DFT results

We ran r²SCAN on the (010) surface of Ga2V3O8 (Cmce) (ending in O over V) and found that its outward relaxation of surface O atoms relative to the slab center is -0.06 Å.

We ran r²SCAN on a SrPdPt(101) slab (Imma, #74) (outermost layer Pt, subsurface Sr) and found that its workfunction is 3.20 eV.

We ran RPA+ on HSE06's orbitals on diffusion of Al-site Ge via Al vacancies in θ-aluminium oxide (q = -2) (remark: this method missed its lab check) and found that its migration barrier along [0 1 0] is 3.10 eV.

When Fe2GeO4 (Fd-3m) is measured, the volume is 10.63 Å³/atom (diffraction). We ran r2SCAN+U on Fe2GeO4 (I41/a) and found that its mean atomic volume is 10.7 Å^3/atom.

When a Ga-on-Ca antisite defect in Ca3Ga2P4 (C2/c, #15) (Wyck. 4e, frac. coords [0, 0.1, 0.25]) is calculated with r2SCAN with HSE06 band edges (remark: further charges may be stable), the unpaired electron number in the q = +1 state is 0.00, the unpaired electron number in the q = 0 state is 1 and the unpaired electron number in the q = -1 state is 0.00.

When a random substitutional alloy of InxB1−xN (x = 0.967) (P6_3mc, #186) is calculated with HSE, the theoretical E_gap is 0.75 eV.

When a vacant O site complexed with a H interstitial in IGZO (InGaZnO4) (P2/m, #10) (chemically ordered alloy) is calculated with r²SCAN (remark: v_O–H_i(+3) may not be converged), the binding energy E_b for (Va_O-H_i)••• from Va_O•• + H_i• (isolated defects minus complex) is -0.35 eV.

We ran r2SCAN+rVV10 on PbGa2ZrCl8 (P2/m, #10) and found that its exfoliation energy of the unrelaxed monolayer is 13.7 meV/Å^2, its layer-to-layer distance in the crystal is 4.79 Å and its closest atomic contact between neighboring layers is 3.14 Å.

We ran r²SCAN on a CaIr3Si7(0001) slab (R-3c, #167) (outermost layer a half layer of Ca, subsurface 3 Si) and found that its outward relaxation of surface Ca atoms relative to the slab center is -0.01 Å.

When interstitial H in Li2ScIO6 (R3) is calculated with DD-RSH-CAM, the transition level ε(+1/-1) measured from the VBM is 4.62 eV and the transition level ε(+1/-1) measured down from the CBM is 1.90 eV.

When an Y-on-Zr substitution complexed with an Y-on-Zr substitution in HZO (HfZrO4) (Pc, #7) (chemically ordered alloy) is calculated with PBE0 (remark: the host may rearrange around Y_Zr–Y_Zr(+1); the host may rearrange around Y_Zr(+1)), the binding energy E_b for (Y_Zr-Y_Zr)• from Y_Zr× + Y_Zr• (isolated defects minus complex) is 0.90 eV.

We ran r2SCAN with HSE06 band edges on a La-on-Ca substitution in Ca4NiO6 (R-3c, #167) (Wyck. 18e, frac. coords [0.37, 0, 0.25]) (remark: further charges may be stable) and found that its transition level ε(+1/0) measured from the VBM is 2.11 eV and its transition level ε(+1/0) measured down from the CBM is 0.93 eV.

We ran r²SCAN on the (110) surface of Pd4Ge (Cmmm) (ending in Pd over Pd and Ge) and found that its average surface stress (f_xx + f_yy)/2 (positive in tension) is 0.8 N/m.

When a native Sr interstitial in Sr2PO3N (Pnma, #62) (at the chemical potential limit most favorable to the defect) is calculated with r2SCAN with HSE06 band edges (remark: further charges may be stable), the defect formation energy of the +2 charge state for E_F at the valence band edge is 0.32 eV, the defect formation energy of the +1 charge state for E_F at the valence band edge is 4.22 eV and the defect formation energy of the 0 charge state for E_F at the valence band edge is 8.72 eV.

When a H interstitial in SrLaSbTe (R3m, #160) is calculated with r2SCAN+rVV10 with HSE06 band edges (remark: further charges may be stable), the transition level ε(+1/-1) measured from the VBM is 0.67 eV and the transition level ε(+1/-1) measured down from the CBM is 0.24 eV.

When an YPt2Si2(001) slab (P4/nmm, #129) (outermost layer Y, subsurface Si) is calculated with r²SCAN, the workfunction is 2.56 eV.

We ran r2SCAN with HSE06 band edges on Nb vacancy in Bi7Nb3O18 (P1) (site 1a at 0.43 0.96 0.41) (remark: further charges may be stable) and found that its transition level ε(-1/-5) measured from the VBM is 1.13 eV and its transition level ε(-1/-5) measured down from the CBM is 2.13 eV.

When the (01-11) surface of Y2O2(CN2) (P-3m1) (ending in O over N) is calculated with r²SCAN, the outward relaxation of surface O atoms relative to the slab center is -0.04 Å.

When a GeSb4Te6S(0001) slab (P-3m1, #164) (outermost layer Te, subsurface Sb and Te, from the bulk band edges) is calculated with HSE, the valence band maximum below the vacuum level is 4.66 eV.

Experiment gives BaS (cubic, Fm-3m) an ionisation energy of 4.9 eV (298 K, photoelectric threshold). When a B2 barium sulphide(211) slab (outermost layer a half layer of BaS, subsurface BaS, from the bulk band edges) is calculated with r2SCAN+rVV10, the valence band maximum below the vacuum level is 4.15 eV.

When a native Sn interstitial in tin(IV) sulfide (SnS2) (Fd-3m, #227) (at the chemical potential limit most favorable to the defect) is calculated with r2SCAN with HSE06 band edges (remark: further charges may be stable), the defect formation energy with E_F halfway between the VBM and CBM is -0.06 eV.

When Fe on Nb's site in KCu2NbSe4 (Ama2) (in the growth that favours it most) is calculated with r2SCAN+rVV10 with HSE06 band edges, the defect formation energy with E_F halfway between the VBM and CBM is 0.35 eV.

When Ni on In's site in Ag2In2SeS3 (C2) is calculated with r2SCAN+rVV10 with HSE06 band edges, the unpaired electron number in the q = 0 state is 3 and the unpaired electron number in the q = -1 state is 2.

We ran DD-RSH-CAM on an Al-on-Zr substitution in Hf3ZrO8 (P1, #1) and found that its transition level ε(+1/-1) measured from the VBM is 1.99 eV and its transition level ε(+1/-1) measured down from the CBM is 4.79 eV.

When a Ca2NiO4(101) slab (I4/mmm, #139) (outermost layer NiO, subsurface O and, on the other side, outermost layer O, subsurface Ca) is calculated with r²SCAN, the mean surface energy γ is 1.17 J m⁻² and the tensile surface stress averaged over both faces and all in-plane directions is 0.4 N/m.

We ran r2SCAN+rVV10 with HSE06 band edges on F on O's site in dehydroxylated pyrophyllite (Al2Si4O11) (P-1) (site 1a at 0 0 0) (remark: further charges may be stable) and found that its emission linewidth at 300 K for hole capture by the -1 charge state is 0.87 eV.

When a Se-on-Cd antisite defect in Cd3ZnSe4 (P-43m, #215) is calculated with r2SCAN+rVV10 with HSE06 band edges (remark: further charges may be stable), the transition level ε(+2/+1) measured from the VBM is 0.16 eV, the transition level ε(+2/+1) measured down from the CBM is 1.54 eV, the transition level ε(+1/0) measured from the VBM is 0.51 eV, the transition level ε(+1/0) measured down from the CBM is 1.19 eV, the transition level ε(0/-2) measured from the VBM is 1.56 eV and the transition level ε(0/-2) measured down from the CBM is 0.14 eV.

We ran r²SCAN on a Cr5Se8(100) slab (C2/m, #12) (outermost layer a half layer of Cr, subsurface Se) and found that its outward relaxation of surface Cr atoms relative to the slab center is -0.49 Å.

We ran r²SCAN on a Li3DySb2(01-11) slab (P-3m1, #164) (outermost layer Li, subsurface Li and Sb) and found that its workfunction is 2.28 eV.

We ran r2SCAN with HSE06 band edges on a Sn-on-Sb substitution in half-Heusler titanium cobalt antimonide and found that its transition level ε(0/-1) measured from the VBM is 0.03 eV and its transition level ε(0/-1) measured down from the CBM is 1.38 eV.

We ran r2SCAN+rVV10 with HSE06 band edges on a vacant F site in barium hexafluoroarsenate (Ba(AsF6)2) (P1, #1) (1a site, fractional coordinates 0.89, 0.35, 0.21, growth limit where the defect forms most readily) and found that its defect formation energy with E_F halfway between the VBM and CBM is 1.38 eV.

When PbPuBr6 (C2/m, #12) is calculated with r2SCAN+rVV10, the energy of exfoliation is 12.1 meV/Å^2, the E_exfoliation is 74 meV per atom and the monolayer ionization energy is 6.96 eV.